Compound, Symmetry, Case, Method, Remark, Result, experimental value
Pb9Si, R3m, -, PET-OMAD-S (machine-learned potential), -, E_form 0.32 eV atom⁻¹, -
SiS2, -, "sheet, on the lattice of GeS2", PBEsol, -, CBM effective mass 0.31 m_0, -
monoclinic Bi4AsO4Br, C2/m, -, HSE06@PBE, -, calculated lowest direct band-gap energy E_dir 0.820 eV, -
Co4Cu3Al7, P3m1, "+1.6% uniaxial strain along [11-20], other dimensions held", PBE, -, nearest-neighbor distance averaged over all atoms 2.477 Å; minimum first-shell distance around Al 2.434 Å; longest Al bond length in the first coordination shell 2.872 Å, -
tetragonal Mo2Ag2Cu, I4mm, -, PBE, -, lowest zone-centre optic mode frequency (negative when imaginary) 76.23 1/cm, -
monoclinic GeSi7, Pm, under uniaxial strain of -1.2% in the [001] direction, B3PW91, -, calculated lowest direct band-gap energy E_dir 1.358 eV, -
orthorhombic Li2SrTaNbSe7, Cmmm, -, MACE-MPA-0 (machine-learned potential), without LO-TO splitting, maximum zone-center phonon frequency (no LO-TO splitting) 321 1/cm, -
orthorhombic MoGe2, Pnma, -, MACE-MPA-0 (machine-learned potential), -, volume 16.2 A^3/atom, volume = 15.65 Å³/atom (diffraction)
Sn3Si3C4Ge2, Cm, -, PET-OMAD-S (machine-learned potential), -, Hill shear modulus 37.12 GPa; isotropic Young's modulus in the Voigt–Reuss–Hill (VRH) scheme 100.7 GPa, -
tetragonal Sc3Ta3Cd2, P-4m2, "biaxial ε∥ = -1%, (100) plane", PBE, -, volume 20.0 A^3/atom, -
monoclinic HgAl5, P2/m, -, PBE, "doubtful: the k-mesh, or the interpolation on it, may be too coarse", DOS within ~0.2 eV of EF 0.385 states/eV per atom, -
orthorhombic FeCoPt2, Cmmm, -, PBE, -, DOS within ~0.2 eV of EF 0.940 states/eV per atom; average electron speed at the Fermi level 3.259 10⁵ m/s; spin polarisation in the vicinity of the Fermi level -58.61 %; largest local magnetic moment (spin contribution) 3.018 Bohr magnetons; unscreened plasma energy averaged over polarisation directions 6.187 eV; direction-averaged resistivity scaling figure of merit (ρ0λ) 7.974 10⁻¹⁶ Ω m², -
monoclinic PtPdSi2, P21/m, -, PW91, doubtful: it includes the strain energy of another functional's geometry, E_form -0.58 eV atom⁻¹, -
cubic RhAl2, Fm-3m, -, PBEsol, -, DOS within ~0.2 eV of EF 0.476 states/eV per atom; average electron speed at the Fermi level 8.053 10⁵ m/s, -
orthorhombic Ni2GeSi, Pmm2, -, WC, -, volume 12.2 A^3/atom, -
trigonal HfW3Mo2N6, P-3m1, at a pressure of 16 GPa, SevenNet-0 (machine-learned potential), -, volume 10.1 A^3/atom, -
monoclinic Ta3NbO10, Pm, -, MACE-MPA-0 (machine-learned potential), doubtful, volume 14.3 A^3/atom, -
cubic TiCo, Pm-3m, -, r2SCAN, not the ground state; doubtful, spin polarisation in the vicinity of the Fermi level 64.40 %, -
monoclinic Bi3Sb, Cm, under uniaxial strain of +2.25% in the [100] direction, optB88-vdW, doubtful, DOS within ~0.2 eV of EF 0.096 states/eV per atom, -
Mg4CdCuO6, P2/m, -, LDA, -, largest local magnetic moment (spin contribution) 0.579 Bohr magnetons, -
CrOCl, -, isolated sheet, r2SCAN, without LO-TO splitting, maximum zone-center phonon frequency (no LO-TO splitting) 621 1/cm, -
triclinic MgTiS3, P1, -, r2SCAN, -, calculated lowest direct band-gap energy E_dir 0.401 eV, -
orthorhombic Ni5Al3, Cmmm, "biaxial ε∥ = -1%, (001) plane", PBEsol, -, volume 11.2 A^3/atom, -
orthorhombic LaBa2Cu3O7, -, -, PBEsol, -, volume 13.6 A^3/atom, -